trigonal ordered PdSe0.75S1.25 (P3m1, #156) by rVV10 → volume per atom 19.3 Å³/atom
rocksalt SrS by PBEsol → volume per atom 26.7 Å³/atom; vs experimental value: volume 27.27 Å³/atom (diffraction)
orthorhombic CsTlK2S2 (Pmn21, #31) by PBEsol → volume per atom 31.6 Å³/atom
monoclinic RuBiO4 (P21/c, #14) by MACE-MPA-0 (machine-learned potential) → volume per atom 13.0 Å³/atom
tetragonal BaSb2 (I41/amd, #141) by PBEsol → volume per atom 31.6 Å³/atom; vs experimental value: BaSb2 (P21/m): volume 34.73 Å³/atom (293 K, diffraction)
tetragonal LaSc2In3 (P4/mmm, #123) by r²SCAN → volume per atom 25.0 Å³/atom
cubic ordered In0.75Ga0.25P (Pm-3m, #221) by PET-MAD-S 1.6 (machine-learned potential) → volume per atom 19.8 Å³/atom
trigonal Ba3SrTaNbO9 (P3m1, #156) by SevenNet-l3i5 (machine-learned potential) → volume per atom 16.3 Å³/atom
tetragonal Ti4FeRh (P4/mmm, #123) by PBEsol → volume per atom 14.2 Å³/atom
orthorhombic MoO2F2 (Cmcm, #63) by r²SCAN+rVV10 → volume per atom 12.5 Å³/atom
hexagonal ZrCrAlC (P-6m2, #187) by MACE-MPA-0 (machine-learned potential) → volume per atom 13.8 Å³/atom
orthorhombic ordered Si0.25Ge0.75O2 (P21212, #18) by PET-OMat-S (machine-learned potential) → volume per atom 15.5 Å³/atom